DFT results

Compound & Space group & Case & Theory & Result & measured \\
\hline
InAlGa2TeSe3 & Cm & +1.6% biaxial strain in the (100) plane & r2SCAN+D3(BJ) & longest distance from In to its first shell of neighbours 2.771 Å; strain normal to the (100) plane -1.111 % & - \\
delafossite YCuO$_{2}$ & No. 166 & +2% biaxial strain parallel to (11$\bar{2}$0) & HSE06 & computed smallest direct gap 4.072 eV; energy relative to the unstrained cell 9.877 meV/atom; mean in-plane stress, positive in tension 5.072 GPa & - \\
K2BaPtO4 & I-4m2 & - & AM05 & density of states within about 0.2 eV of the Fermi level 1.378 states/eV per atom & - \\
Ca$_{2}$MgNSb & No. 123 & - & GGA-PBEsol & elastic constant C44 66.58 GPa; Poisson's ratio (Hill average) 0.176; longitudinal speed of sound in a polycrystal 5.993 km/s; transverse speed of sound in a polycrystal 3.759 km/s; elastic Debye temperature 452.4 K & - \\
KPbSeI & No. 160 & - & PET-MAD-S 1.6 (machine-learned potential) & lowest optical phonon at the zone centre (negative if imaginary) 48.75 cm⁻¹; mean lattice thermal conductivity at 300 K 1.051 W/(m K); lattice thermal conductivity across the c axis at 300 K 1.155 W/(m K); lattice thermal conductivity along the c axis at 300 K 0.842 W/(m K); mean lattice thermal conductivity at 300 K with a single isotope of each element 1.053 W/(m K) & - \\
MgLuYAl & No. 216 & - & MS1 & density of states within about 0.2 eV of the Fermi level 0.495 states/eV per atom; mean Fermi velocity 4.511 10⁵ m/s & - \\
SrYRu$_{2}$Si$_{2}$ & No. 99 & - & PET-OMat-S (machine-learned potential) & elastic constant C44 31.85 GPa; Poisson's ratio (Hill average) 0.191; longitudinal speed of sound in a polycrystal 4.267 km/s; transverse speed of sound in a polycrystal 2.637 km/s; elastic Debye temperature 310.6 K & - \\
BaCdAu$_{2}$Zn & No. 22 & - & MACE-MPA-0 (machine-learned potential) & volume 25.2 Å³ per atom & - \\
LiOH & No. 40 & - & N12 & volume 7.6 Å³ per atom & LiOH (P4/nmm): volume = 9.08 Å³/atom (diffraction) \\
CsInBr$_{2}$ & No. 166 & +0.75% biaxial strain parallel to (0001) & GGA-PBEsol & energy relative to the unstrained cell 0.186 meV/atom; mean in-plane stress, positive in tension 0.099 GPa & - \\
Ta2V3 & Fmmm & at 8 GPa & SevenNet-0 (machine-learned potential) & volume 14.7 Å³ per atom & - \\
CaPdGa$_{2}$Sn & No. 107 & - & PET-OMat-S (machine-learned potential) & elastic constant C44 24.89 GPa; Poisson's ratio (Hill average) 0.345; longitudinal speed of sound in a polycrystal 3.771 km/s; transverse speed of sound in a polycrystal 1.835 km/s; elastic Debye temperature 219.3 K & - \\
MgCd3Te4 & P3m1 & +2% uniaxial strain along [1-100] & MACE-MPA-0 (machine-learned potential) & energy relative to the unstrained cell 1.511 meV/atom; uniaxial stress, positive in tension 0.689 GPa & - \\
TiV$_{3}$CN$_{3}$ & No. 221 & - & LDA & volume 8.6 Å³ per atom & - \\
La$_{2}$AlTe & No. 63 & - & HSE06 & computed band gap 0.00 eV & - \\
EuIr$_{2}$Ge$_{2}$ & No. 139 & - & MACE-MPA-0 (machine-learned potential) & energy of formation -0.71 eV per atom & - \\